DFT results

According to TPSS, HfAuZn4 [P6/mmm] (-2.4% uniaxial strain along [0001]) has a computed band-gap energy of 0.00 eV.
According to HSE06+D3(BJ), C₁₆H₄F₁₀N₄ [P1̄] (at 2 GPa) (remark: doubtful) has a hole conductivity effective mass (directional harmonic mean) of 3.575 m₀.
At the HSE12s level, La₅Cd₂Sn [I4/mcm] (-2.4% biaxial strain in the (001) plane) shows an electronic density of states near the Fermi level (within about 0.4 eV) of 1.133 states/eV per atom, an energy relative to the unstrained structure of 6.429 meV/atom and a direction-averaged in-plane stress σip (positive for tension) of -1.157 GPa.
At the PBEsol+D3(BJ) level, SrAg₂Sn₃ [P6/mmm] (on the lattice of SrAg2Al3) shows an electronic density of states near the Fermi level (within about 0.2 eV) of 0.323 states/eV per atom.
At the PBEsol+D3 level, Al₃BAs₃Sb [Amm2] shows a computed lowest direct band-gap energy E_dir of 0.716 eV.
According to rVV10, C₁₈H₁₂N₂S₂ [C2] has a heat of formation of -0.03 eV/atom.
According to r²SCAN, FeTi2Si2 [C2/m] (-3% biaxial strain in the (001) plane) has a mean atomic volume of 13.3 Å³/atom.
At the DD-RSH-CAM level, TlNiGaF6 [P312] shows a largest atomic spin magnetic moment of 1.870 μ_B.
At the r²SCAN+rVV10 level, Mo3Mg [Pm-3n] shows a mean atomic volume of 15.7 Å³/atom.
At the LDA level, FeB-type MnB [Pnma] (-0.75% biaxial strain in the (010) plane) shows a total magnetic moment per atom of 0.83 μB per atom. Experimentally, unstrained MnB (Pnma) has a saturation moment per atom of 0.96 μB (extrapolated to 0 K).
At the PBEsol level, Ca₂Au₆In [Fm3̄m] shows an electronic density of states near the Fermi level (within about 0.2 eV) of 0.275 states/eV per atom.
According to PBEsol, Nb₅Pt [C2/m] has a mean atomic volume of 17.1 Å³/atom.
At the r²SCAN level, Ca3Ti2O7 [Cmc21] (at 5 GPa) shows a unit-cell parameter a of 19.31 Å, a lattice constant b of 5.364 Å, a unit cell dimension c of 5.393 Å, a density of 3.900 g/cm^3, a mean nearest-neighbour distance of 2.019 Å and a shortest center-to-vertex distance in the O coordination polyhedron of 1.920 Å. As measured, Ca3Ti2O7 (Cmc21) has a = 19.507 Å (295 K, powder XRD, on the paper's own axes). As measured, Ca3Ti2O7 (Cmc21) at ambient pressure has a density of 3.75 g/cm³ (annealed at 1200 C).
According to PBEsol, SrMg2Te3 [P-3m1] has an electron band mass of 0.27 m₀.
According to GAM, Y₃Pt₂In₃ [P6̄2m] (remark: doubtful) has an electronic density of states near the Fermi level (within about 0.2 eV) of 0.566 states/eV per atom.
At the EAM (force field) level, MoPd₄Ag [Pmmm] shows a mean atomic volume of 15.6 Å³/atom.